DFT results

| Formula | Space group | Functional | Remark | Formation energy [eV per atom] | experiment |
|---|---|---|---|---|---|
| XeBr2 | I4/mmm | DFT (LDA) | - | -0.2 | - |
| Ca3AlGaAs4 | C2 | DFT (r2SCAN) | - | -1.1 | - |
| Au2In | Cmc21 | r²SCAN+SOC | - | -0.2 | - |
| GaPOSe2S | P1 | r²SCAN+D3(BJ) | doubtful: it includes the strain energy of another functional's geometry | -0.8 | - |
| LaPtI | P-3m1 | rVV10 | - | -1.5 | - |
| Be2ZnCd3Te6 | P1 | hybrid DFT (HSE06) | - | -0.5 | - |
| SrPd2Al | P63/mmc | hybrid DFT (HSE06) | doubtful: it includes the strain energy of another functional's geometry | -0.9 | - |
| CaNiGa2 | Cmcm | r²SCAN+rVV10 | - | -0.5 | - |
| TiWGeSi3 | C2 | hybrid DFT (HSE06) | doubtful: it includes the strain energy of another functional's geometry | -0.4 | - |
| SnGe3Se4 | Cm | DFT (LDA) | - | -0.1 | - |
| Bi2Sb4O8S | P-1 | SevenNet-0 (machine-learned potential) | - | -1.2 | - |
| half-Heusler MgPtSn | - | DFT (LDA) | - | -0.6 | - |
| LaRhF6 | R-3 | DFT-PBEsol | - | -2.8 | - |
| Sc2SnSe5 | P-1 | rVV10 | - | -1.0 | - |
| GaAlNP | R3m | DFT (LDA) | - | -0.6 | - |
| Cs4CuAu2Ag | Pmm2 | AM05 | - | 0.0 | - |
| Zn7Al | P-6m2 | hybrid DFT (HSE06) | doubtful: it includes the strain energy of another functional's geometry | 0.0 | - |
| Sr3La3AlGa2Si3 | C2 | PET-OMat-S (machine-learned potential) | - | -0.5 | - |
| Ag2LiRhH6 | P-3m1 | DFT (r2SCAN) | - | -0.1 | - |
| InGeSb | P213 | DFT (LDA) | doubtful: it includes the strain energy of another functional's geometry | 0.2 | - |
| Cd2ZnSe2Te | I-4m2 | DFT (LDA) | - | -0.5 | - |
| Sc6Al2NO | Fm-3m | DFT (r2SCAN) | - | -1.4 | - |
| NbCo2Ni | P4/mmm | MACE-MPA-0 (machine-learned potential) | - | -0.2 | - |
| KAgTe | P-62m | hybrid DFT (HSE06) | - | -0.7 | - |
| V2Ag5Au3 | Amm2 | AM05 | doubtful: it includes the strain energy of another functional's geometry | 0.1 | - |
| LiCuInGaTe4 | I-4 | DFT-PBEsol | - | -0.4 | - |
| Ca2CdNi2 | Immm | DFT (r2SCAN) | - | -0.2 | - |
| calcium hydride | P42/mnm | DFT-PBEsol | - | -0.5 | CaH2 (Pnma): formation enthalpy -181 kJ/mol, or -0.627 eV/atom |
| Rb2Sc2F4Br3Cl | I4mm | DFT (r2SCAN) | - | -3.1 | - |
| CaMgZn2Al | I-4m2 | PET-OMat-S (machine-learned potential) | - | -0.2 | - |
| Cs2Cd3Zr2S8 | P-1 | DFT (r2SCAN) | - | -1.3 | - |
| CsCuO | Cmcm | AM05 | - | -1.0 | - |